Simulation summary

beta-magnesium silver antimonide (No. 129)
functional: r²SCAN
shear modulus: 18 GPa
elastic modulus: 49 GPa
expt.: MgAgSb (I-4c2): Young's modulus 55 GPa (polycrystal, nanostructure, indentation)

monoclinic TeSe2 (No. 5)
functional: DD-r²SCANH with spin-orbit coupling
calculated VBM–CBM gap: 0.93 eV

triclinic NiTiGe2O7 (No. 1), temperature: 300
functional: Boltzmann equation in r²SCAN+U
average phonon linewidth-to-frequency ratio at 300 K from the Boltzmann transport equation with r2SCAN+U: 2.00 %
wave-like tunneling fraction of the lattice thermal conductivity at 300 K from the Boltzmann transport equation with r2SCAN+U: 7.00 %

orthorhombic LiGa6Si (No. 74)
functional: r²SCAN+rVV10
volume per atom: 20.9 Å³ per atom

rhombohedral Pt3S2 (No. 166)
functional: r²SCAN+rVV10
B0: 41 GPa

ZrTi3O8 (Pc)
functional: HSE
ΔEf: -3.27 eV/atom

monoclinic indium(III) selenide (No. 5)
functional: r²SCAN+rVV10
ΔEf: -0.67 eV/atom
expt.: In2Se3 (α): formation enthalpy -344 kJ/mol (298.15 K, combustion calorimetry)

AgVO3 (Pm)
functional: r²SCAN+U
mass density: 5.56 g/cm^3
decomposition energy ΔEd (compound minus competing phases): 70 meV per atom
expt.: AgVO3 (orthorhombic): density 5200 kg/m³

rock-salt barium selenide (No. 225)
functional: r²SCAN+rVV10
volume per atom: 36.1 Å³ per atom
expt.: volume 35.94 Å³/atom (diffraction)

hexagonal WRe9Ru2Os3 (No. 189)
functional: r²SCAN, with independent particles
248 nm k value of the film: 3.86
film refractive index at 248 nm: 2.33

trigonal ZnGa2ON2 (No. 156)
functional: r²SCAN+rVV10
B0: 184 GPa

calcite lutetium borate
functional: G₀W₀@r²SCAN (with r²SCAN's spin-orbit coupling added)
smallest direct bandgap in single-shot GW (G₀W₀) with spin–orbit effects: 8.25 eV
calculated minimum direct gap minus fundamental gap from G0W0 with spin-orbit coupling: 0.32 eV

(10-11)-oriented hexagonal thallium hexafluorosilicate surface (No. 186)
functional: r²SCAN+rVV10
surface energy per unit area: 0.30 J m-2

triclinic C17H50Br (No. 1)
functional: r²SCAN+rVV10
remark: the magnetic order is undecided
max. atomic moment: 0.41 Bohr magnetons
magnetisation μ0M: 0.01 T
Fermi-level spin polarization magnitude: 56 %

monoclinic Pd3Au2Cd (No. 12)
functional: r²SCAN
mass density: 13.91 g/cm^3
decomposition energy ΔEd (compound minus competing phases): -7 meV per atom
cohesive energy Ec: 3.65 eV/atom
DOS at the Fermi level: 0.24 per eV per atom

CsNiO2 (P-1)
functional: r²SCAN+U
volume per atom: 18.1 Å³ per atom